{"compound": "SrYTiB2O7", "space_group": "R3", "method": "revTPSS", "remark": "doubtful", "density of states within about 0.4 eV of the Fermi level [states/eV per atom]": 0.230, "spin polarisation near the Fermi level [%]": 96.60}
{"compound": "SrCaCu2Sb2", "space_group": "P-3m1", "system": "(11-20) surface, 6.8-Å-thick slab", "method": "GGA-PBEsol", "electron affinity [eV]": 3.7}
{"compound": "Pd2Cd3HgAl2", "space_group": "Pm", "method": "MACE-MPA-0 (machine-learned potential)", "formation energy [eV per atom]": -0.2}
{"compound": "alpha-magnesium metal", "observed": "volume = 23.79 Å³/atom (diffraction)", "method": "GGA-PBE", "volume [Å³ per atom]": 23}
{"compound": "CdHgZn3S5", "space_group": "R3m", "system": "(11-20) surface, 3.9-Å-thick slab", "method": "HSE", "calculated smallest direct gap [eV]": 3.176}
{"compound": "GeSiO4", "space_group": "Cmmm", "system": "(010) surface, 12.3 Å film", "method": "MACE-MPA-0+D3(BJ) (machine-learned potential)", "surface energy [J/m²]": 1.4}
{"compound": "FeNi4", "space_group": "C2/m", "observed": "FeNi4 (fcc, Fm-3m): saturation moment per atom = 1 μB (0 K)", "method": "optB88-vdW", "magnetic moment [μB per atom]": 1.0}
{"compound": "scandium aluminate", "space_group": "Imma", "method": "r²SCAN", "formation energy [eV per atom]": -3.5}
{"compound": "YSc2InN4", "space_group": "I-4m2", "system": "(100) surface, 11.6-Å-thick slab", "method": "GGA-PBEsol", "electron affinity [eV]": 2.8}
{"compound": "potassium hexafluoroantimonate(V)", "space_group": "P42/mcm", "method": "DFT-LDA", "formation energy [eV per atom]": -2.7}
{"compound": "WTiS2Se2", "space_group": "Cm", "system": "sheet, 2 layers thick", "method": "DFT-LDA", "work function [eV]": 6.0}
{"compound": "cubic perovskite CsCaCl3", "space_group": "Pm-3m", "method": "GGA-PBE", "highest zone-centre vibration of the computed cell [cm⁻¹]": 257.9}
{"compound": "WMoTe4", "space_group": "C2/m", "method": "GGA-PBEsol", "remark": "doubtful", "hole mass (harmonic mean over directions) [m_e]": 1.396}
{"compound": "CrVP2", "space_group": "Imm2", "system": "(010) surface, 4.7 Å film", "method": "WC", "remark": "doubtful", "density of states within about 0.2 eV of the Fermi level [states/eV per atom]": 1.337}
{"compound": "layered hexagonal aluminum nitride", "space_group": "P63/mmc", "system": "(11-20) surface, 9.9-Å-thick slab", "observed": "AlN (P63mc): electron affinity = 1.9 eV", "method": "GGA-PBE", "electron affinity [eV]": 2.6}
{"compound": "SnSi3", "space_group": "Fmm2", "system": "(010) surface, 19.2 Å film, hydrogen-capped", "method": "revPBE", "remark": "doubtful: it includes the strain energy of another functional's geometry", "surface energy relative to the bulk and H2 molecules [J/m²]": 0.348}